DFT results

Sc6S2Se2Te5 (C2/m, #12), at a pressure of 0.5 GPa | rev-vdW-DF2 | cell volume per atom 26 Å^3/atom
scheelite-type barium tungstate, (100) in-plane biaxial strain of -1% | DFT-r2SCAN | cell volume per atom 17 Å^3/atom
Ti4S5Te3 (Pm, #6) | r2SCAN+D3(BJ) | cell volume per atom 22 Å^3/atom
CuAgO3 (C2) | DFT-r2SCAN | cell volume per atom 11 Å^3/atom
Sc2PSe (Pmmn, #59), (001) in-plane biaxial strain of +0.75% | DFT-HSE06 | cell volume per atom 20 Å^3/atom
Ta2TiWCo8 (P-4m2, #115) | DFT-r2SCAN | cell volume per atom 13 Å^3/atom
TiSnS2Se2 (P-3m1, #164) | PET-OMat-S+D3(BJ) (machine-learned potential) | cell volume per atom 22 Å^3/atom
Ti8SnGeN4O2 (Imm2, #44), (001) in-plane biaxial strain of -1.2% | DFT-PBEsol | cell volume per atom 11 Å^3/atom
VAl4 (I4/m, #87) | DFT-HSE06 | cell volume per atom 15 Å^3/atom
Rb2LiCrI6 (P-3m1, #164), (0001) in-plane biaxial strain of -1.5% | DFT-PBEsol | cell volume per atom 36 Å^3/atom
AgInSn5 (P4/mmm, #123) | DFT-HSE06 | cell volume per atom 27 Å^3/atom
K2MoBr5I (I4mm, #107) | DFT-PBEsol | cell volume per atom 32 Å^3/atom
MnRhNiAl (Pmmm, #47) | SevenNet-0 (machine-learned potential) (remark: doubtful: it relaxed to a cell whose proportions differ from the given one's by over 8%) | cell volume per atom 13 Å^3/atom
In2Sn (Fm-3m, #225) | DFT-r2SCAN | cell volume per atom 31 Å^3/atom
C4H7BrINTe2 (Cc, #9), at a pressure of 6 GPa | DFT-PBEsol | cell volume per atom 12 Å^3/atom
CdHg2Te3 (P-3m1) | r2SCAN+rVV10 | cell volume per atom 28 Å^3/atom
Ag5PO4F2 (Amm2) | DFT-r2SCAN | cell volume per atom 14 Å^3/atom
UV2 (Fd-3m, #227), [001] axis strained uniaxially by +4.5% | MACE-MPA-0 (machine-learned potential) | cell volume per atom 16 Å^3/atom
211 MAX phase Hf2AlC | optB86b-vdW | cell volume per atom 16 Å^3/atom
Sc2O3 (C2/m) | MACE-MPA-0+D3(BJ) (machine-learned potential) | cell volume per atom 12 Å^3/atom; vs measured: Sc2O3 (Ia-3): volume = 11.80 Å³/atom (diffraction)
PdPtZnTe6 (P312) | DFT-PBEsol | cell volume per atom 24 Å^3/atom
RbKSrCr2O8 (R3m), +1.5% biaxial strain in the (0001) plane | DFT-HSE06 | cell volume per atom 16 Å^3/atom
Ta4Rh (I4/m, #87), (001) in-plane biaxial strain of -1.5% | DFT-r2SCAN | cell volume per atom 17 Å^3/atom
Mn2Cu2N (P4/mmm) | DFT (LDA) | cell volume per atom 11 Å^3/atom
TiS (P-6m2), at 4 GPa | DFT (LDA) | cell volume per atom 14 Å^3/atom; vs measured: TiS (R-3m) at ambient pressure: volume = 14.86 Å³/atom (diffraction)
RhCu (Pm-3m) | MS-B86bl | cell volume per atom 13 Å^3/atom
MgZnZr2P4O16 (C2/m, #12) | SevenNet-0 (machine-learned potential) | cell volume per atom 12 Å^3/atom
anti-CdCl2-type diyttrium carbide | vdW-DF-C09 | cell volume per atom 22 Å^3/atom; vs measured: volume = 22.71 Å³/atom (diffraction)
Sr5Bi2OTe (P4/mmm, #123), at a pressure of 1.5 GPa | DFT-PBEsol | cell volume per atom 31 Å^3/atom
V4C3O (R-3m) | DFT-r2SCAN | cell volume per atom 9 Å^3/atom
CsCl-type lead(II) sulfide, at a pressure of 3 GPa | PBEsol+D3 | cell volume per atom 22 Å^3/atom; vs measured: PbS (Fm-3m) at ambient pressure: volume = 26.06 Å³/atom (250 K, diffraction)
Hf3Pd2Sn3 (P-62m) | DFT-r2SCAN | cell volume per atom 20 Å^3/atom